At the HSE06 level, orthorhombic Sc2Pd2LiAu (#38) shows a computed band gap E_g of 0.00 eV.
At the r2SCAN level, Ba4Pd2CuAuP4 (Imm2) shows a volume of 24.5 A^3/atom.
At the vdW-DF-cx level, Na2CoO2 (R-3m) shows an electronic DOS in a window of about ±0.2 eV centered on the Fermi energy of 0.961 states/eV per atom, a spin polarisation of the electronic states near the Fermi level of -62.15 % and a largest on-site spin moment of 2.729 Bohr magnetons.
According to HISS, tau-manganese aluminum (#123) (remark: doubtful; without LO-TO splitting) has a maximum zone-center phonon frequency (no LO-TO splitting) of 270 cm⁻¹.
According to PBEsol+DMFT, NaBiTi2O6 (Pmm2) has a largest lasting magnetic moment of any d shell in the paramagnetic regime of 0.000 Bohr magnetons and a largest instantaneous d-shell magnetic moment of 1.199 Bohr magnetons.
At the PET-OMAD-S (machine-learned potential) level, hexagonal YZn2Al3 (#191) shows a volume of 17.7 A^3/atom.
According to r2SCAN, rhombohedral Nb2Cr3Mo (#166) has a lowest zone-centre optic mode frequency (negative when imaginary) of 159.7 cm⁻¹.
According to r2SCAN, hexagonal AuAg (#187) has a volumetric mass density of 11.84 g/cm3, a mean nearest-neighbour (NN) spacing of 2.799 angstrom, an a-axis lattice constant of 4.196 angstrom, a c lattice constant of 2.805 angstrom and an avg. NN distance at the Ag site (8 neighbors) of 2.801 angstrom.
At the PBEsol level, orthorhombic InB3P2As2 (#38) shows an a-axis lattice constant of 3.487 angstrom, a unit-cell parameter b of 7.132 angstrom, a c lattice constant of 10.22 angstrom, a volumetric mass density of 4.690 g/cm3 and a mean nearest-neighbour (NN) spacing of 2.087 angstrom.
At the SCAN+rVV10 level, rhombohedral Sr2Pd3Ge (#166) shows an electronic DOS in a window of about ±0.2 eV centered on the Fermi energy of 0.441 states/eV per atom.
At the CHGNet 0.3.0 (machine-learned potential) level, monoclinic AlVO4 (aluminum vanadate) (#13) (remark: doubtful: the cell is unstable against strain in DFT) shows a K_0 of 184 GPa.
At the r2SCAN level, monoclinic ordered Al0.25Ga0.75Se0.5S0.5 (#6) shows a m_e* of 0.34 mₑ.
At the PBEsol level, monoclinic SrCd5Se6 (#12) (remark: doubtful) shows an average high-frequency dielectric constant of 11.04 and a directionally averaged long-wavelength refractive index of 3.322.
According to r2SCAN, tetragonal Pt2CuGa (#139) has a volume of 13.9 A^3/atom.
At the HSE06 level, Ca2Cd3ZnO6 (C2) shows a heat of formation of -1.65 eV per atom.
According to PBEsol, trigonal Hf2N2S (#164) has a G_Hill of 88.40 GPa, a modulus of elasticity (Hill average) of 228.1 GPa, an elastic constant C11 of 311.3 GPa, an elastic constant C12 of 161.8 GPa and an elastic constant C13 of 104.2 GPa.
At the Tersoff (force field) level, zinc-blende SiGe (F-43m) (-1.2% biaxial strain in the (110) plane) shows a lowest zone-centre optic mode frequency (negative when imaginary) of 450.4 cm⁻¹.
At the PET-OMat-S (machine-learned potential) level, rhombohedral NiMn (#166) (remark: without LO-TO splitting) shows a maximum zone-center phonon frequency (no LO-TO splitting) of 296 cm⁻¹.
According to AM05, tetragonal Ag2Cu (#140) has a heat of formation of 0.12 eV per atom.
At the HSE06 level, rhombohedral ordered BeMgSe0.5Te1.5 (#160) (remark: without LO-TO splitting) shows a maximum zone-center phonon frequency (no LO-TO splitting) of 522 cm⁻¹.
According to PBEsol+U, rhombohedral Ti6WO12 (#148) has a net magnetic moment μ of 0.32 μB/atom.
At the PBEsol level, Li2Al2Se3Te (C2) shows a heat of formation of -0.95 eV per atom.
At the PBEsol level, tetragonal Zn2GeO4 (zinc germanate) (#122) (at 9 GPa) shows a lowest zone-centre optic mode frequency (negative when imaginary) of 74.53 cm⁻¹, an average high-frequency dielectric constant of 4.024, a directionally averaged long-wavelength refractive index of 2.006 and a birefringence (n_e − n_o) of -0.024. As measured, Zn2GeO4 (hexagonal, R-3) at ambient pressure has a refractive index of 1.769 (at 589 nm, in the basal plane).
At the PBEsol level, tetragonal ordered PbS0.2Se0.4Te0.4 (#107) shows a m_e* of 0.57 mₑ.
According to PET-OMat-S (machine-learned potential), tetragonal SiS2 (I-42d) (+1.6% biaxial strain in the (001) plane) (remark: without LO-TO splitting) has a maximum zone-center phonon frequency (no LO-TO splitting) of 526 cm⁻¹. Measurements on unstrained SiS2 (bulk chain structure of edge-sharing tetrahedra, Ibam) find a highest zone-centre phonon of 630 cm⁻¹ (Raman).
At the AM05 level, TiPtSi (F-43m) shows a volume of 16.5 A^3/atom.
According to PET-MAD-S 1.6 (machine-learned potential), orthorhombic ordered In0.25Ga0.75As0.5Sb0.5 (#38) has a lowest zone-centre optic mode frequency (negative when imaginary) of 47.75 cm⁻¹, a lattice thermal conductivity at 300 K, averaged over x, y and z of 14.62 W/(m K) and an average κ_L at 300 K (isotopically pure) of 14.78 W/(m K).
According to r2SCAN, rhombohedral In2Al5As7 (#160) has a computed direct gap E_g,dir of 1.456 eV.
According to vdW-DF-cx, CaCdZn2S4 (Amm2) has a computed direct gap E_g,dir of 1.582 eV.
At the PBEsol level, hexagonal Nb4N2PAs (#187) (remark: doubtful) shows a heat of formation of -0.97 eV per atom.
At the r2SCAN level, Pd (palladium) (+0.75% biaxial strain in the (111) plane) shows an a-axis lattice constant of 3.918 angstrom, a volumetric mass density of 11.76 g/cm3, a mean nearest-neighbour (NN) spacing of 2.756 angstrom, a shortest center-to-vertex distance in the Pd coordination polyhedron of 2.756 angstrom, a maximum first-shell Pd–neighbour separation r_max of 2.784 angstrom and a relative change in the (111) interplanar spacing of -0.789 %. Experiment gives unstrained Pd (Fm-3m) a = 3.881 Å and a density of 12.02 g/cm³ (wrought metal).
According to MACE-MPA-0 (machine-learned potential), tetragonal Sr2ScO3H (#107) has an elastic constant C44 of 41.23 GPa, a Poisson's ratio (Voigt–Reuss–Hill average) of 0.273, a v_L (polycrystal) of 6.398 km s⁻¹, a transverse acoustic velocity v_T in polycrystalline form of 3.576 km s⁻¹ and a Debye temperature (elastic) of 477.4 K.